DFT results

formula & space group & case & method & remark & result & measured \\
\hline
InSiTe3 & P-31m & Bi substituting for In, 1 in 6 & mBEEF & doubtful: it includes the strain energy of another functional's geometry & substitutional energy 0.31 eV & - \\
tetragonal Ga2 Ge1 S1 (110) surface & I-42d & 11.9 Å film & PBEsol+D3 & - & VBM depth below vacuum 4.84 eV & - \\
monoclinic F4 O2 Rb2 Te1 (110) surface & C2/m & 15.6 Å film & HISS & - & EA 1.47 eV & - \\
tetragonal As2 Cu1 U1 & P4/nmm & - & DFT-LDA & - & magnetic moment 0.51 μ_B/atom & saturation moment per atom 0.3175 μB (single crystal, magnetisation) \\